{"compound": "SrLaGaO4", "space_group": "I4mm", "system": "+2% uniaxial strain along [110]", "method": "DFT-PBEsol", "static permittivity": 34.7, "lab value": "unstrained SrLaGaO4 (tetragonal): static permittivity 22 (microwave frequencies)"}
{"compound": "ordered Mg0.75Zn0.25O", "space_group": "P2_1/m", "method": "DFT-PBE", "static permittivity": 13.9}
{"compound": "lead zirconate titanate 50/50 (Pb2ZrTiO6)", "space_group": "P4mm", "system": "-3% uniaxial strain along [110]", "method": "DFT-PBEsol", "static permittivity": 117.9, "lab value": "PbZr0.5Ti0.5O3 (tetragonal perovskite, mainly c-axis oriented, slight rhombohedral content, P4mm): static permittivity 250 (film, along c, 300 K, LCR meter)"}
{"compound": "glaserite-type K3NaSe2O8", "space_group": "P-3m1", "system": "-3% uniaxial strain along [1-100]", "method": "DFT-r2SCAN", "static permittivity": 8.0}